- zircon-type lutetium phosphate (I4₁/amd): vdW-DF-cx bulk modulus 157 GPa [measured: bulk modulus = 169.3 GPa (Hill average of elastic constants measured by Brillouin scattering)]
- orthorhombic copper monotelluride: PBE lattice parameter a 3.268 Å, cell parameter along the b axis 4.016 Å, c-axis lattice parameter 7.776 Å [measured: a = 3.155, b = 4.092, c = 6.956 Å (diffraction, on the paper's own axes)]
- NaBH₄ (sodium borohydride) (P4₂/nmc): r²SCANh lattice parameter a 4.294 Å, c-axis lattice parameter 5.796 Å [measured: a = 4.332, c = 5.869 Å (10 K, neutron powder diffraction)]
- calcite (calcium carbonate): r²SCANh elastic constant C33 90.7 GPa, elastic constant C44 36.5 GPa, elastic constant C66 47.7 GPa [measured: C33 = 79.6 GPa (calcite, single crystal), C44 = 32.74 GPa (calcite, single crystal, 298 K), C66 = 43.3 GPa (calcite, single crystal)]
- AgNbO₃ (silver niobate) (Pbcm): rVV10 average volume per atom 12.6 Å3/atom [measured: volume = 12.15 Å³/atom (292 K, diffraction)]
- alpha-molybdenum disilicide: PBE lattice parameter a 3.217 Å, c-axis lattice parameter 7.873 Å [measured: a = 3.203, c = 7.887 Å (MoSi2 type)]
- tetragonal calcium tungstate: PBE+D3 average volume per atom 13.1 Å3/atom [measured: volume = 13.04 Å³/atom (298 K, diffraction)]
- rocksalt potassium chloride (Fm3̄m): HSE06+D3 frequency of the highest optical mode at Γ with LO–TO splitting 220 cm-1, long-wavelength LO phonon frequency ω_LO 220 cm-1 [measured: zone-centre LO phonon = 205 cm⁻¹]